Calculated properties

[GFN1-xTB (tight binding)] InAl4NAs4 in R3m, rhombohedral, in the unit cell of InGa4NAs4 (remark: without LO-TO splitting): highest Γ-point phonon frequency = 546 cm^-1
[r2SCAN+rVV10] BaFe2PAs in I4mm, +1.5% uniaxial strain along [100], other dimensions held: mean density of states in a window of roughly ±0.2 eV centred on E_F = 0.550 states/eV per atom, strain energy = 2.394 meV per atom, longitudinal stress in uniaxial tension (+) or compression (−) = 2.764 GPa
[AM05] ZrNbVW in F-43m, cubic: volume = 17 Å³/atom
[HSE06+D3] CaAgSeCl in R-3m, rhombohedral (remark: without LO-TO splitting): highest Γ-point phonon frequency = 259 cm^-1
[GW (G0W0@r2SCAN)] Ga2AlN3 in I-4m2, tetragonal, at 2.5 GPa: calculated bandgap energy = 4.1 eV [measured: Ga2AlN3 (alloy, P63mc): band gap = 4.09 eV (film, photoluminescence peak)]
[PET-OMAD-S (machine-learned potential)] Cd2HgS2Te in P3m1 (remark: without LO-TO splitting): highest Γ-point phonon frequency = 286 cm^-1
[DFT (PBEsol)] NaLiCuPS4 in I-4, tetragonal, biaxially strained by +0.8% in the (001) plane: strain energy = 0.298 meV per atom, direction-averaged in-plane stress σ_ip (positive for tension) = 0.311 GPa
[r2SCAN meta-GGA] Y3AlN4 in R3m, rhombohedral: ΔE_f = -1.5 eV per atom